Computed values

Q: What does DFT-PBE give for ZnHgIn4S8 (F-43m, no. 216)?
A: The bulk modulus is 65 GPa.

Q: What does PET-MAD-S 1.6 (machine-learned potential) give for MgCdZnHgTe4 (Aem2, no. 39)?
A: The bulk modulus is 40 GPa.

Q: What does PET-MAD-S 1.6 (machine-learned potential) give for Sn2Si3GeN8 (Pm, no. 6)?
A: The bulk modulus is 151 GPa.

Task: estimate the PET-OMat-S (machine-learned potential) result for PdNi2 (C2/c, no. 15).
Answer: bulk modulus 189 GPa

Task: estimate the MACE-MPA-0 (machine-learned potential) result for LaSi2TaO8 (I-4m2, no. 119).
Answer: bulk modulus 179 GPa

Q: What does PET-OMat-S (machine-learned potential) give for ZnCd5W2N8 (P1, no. 1)?
A: The bulk modulus is 114 GPa.

Task: estimate the DFT (LDA) result for rock salt CdO.
Answer: bulk modulus 165 GPa
When it is measured, the bulk modulus is 147 GPa (powder, high-pressure X-ray diffraction).

Q: What does PET-OMat-S (machine-learned potential) give for Pd3PtGeSi3 (Pm, no. 6)?
A: The bulk modulus is 143 GPa.

Q: What does MACE-MPA-0 (machine-learned potential) give for Mn3Fe3SbP2 (P-6)?
A: The bulk modulus is 126 GPa.

Task: estimate the SevenNet-l3i5 (machine-learned potential) result for Sc3In2N5 (C2/m, no. 12).
Answer: bulk modulus 181 GPa

Task: estimate the r²SCAN+rVV10 result for HfCl4 (P2/c).
Answer: bulk modulus 14 GPa

Task: estimate the PET-OMAD-S+D3(BJ) (machine-learned potential) result for Sn2GeSe6 (P-31m, no. 162).
Answer: bulk modulus 46 GPa